DFT results

Calculations on AlB3N2P2 (space group Pmm2) with GFN1-xTB (tight binding) yield a volume of 12.4 Å³ per atom.
With GGA-PBEsol, we obtain for IrSi (space group Pm-3m) a volume of 13.2 Å³ per atom. Experiment gives IrSi (Pnma) a volume of 13.99 Å³/atom (diffraction).
With rev-vdW-DF2, we obtain for Ge3Cl2Br4 (space group P-3m1) (+2.4% equibiaxial strain in (0001)) a volume of 28.9 Å³ per atom.
With HSE, we obtain for CuAgSn6 (space group R-3) a volume of 24.6 Å³ per atom.
Calculations on Li3YAs2 (space group P-3m1) with SevenNet-l3i5 (machine-learned potential) yield a volume of 17.7 Å³ per atom.
Calculations on Zr2TaCu3 (space group P4/mmm) with HSE yield a volume of 16.6 Å³ per atom.
Calculations on Nb2PtPd3 (space group Pmm2) (+0.75% equibiaxial strain in (100)) with PET-OMAD-S (machine-learned potential) yield a volume of 15.4 Å³ per atom.
Calculations on WPt5 (space group P4/mmm) (under an applied pressure of 5 GPa) with GGA-PBEsol yield a volume of 14.8 Å³ per atom.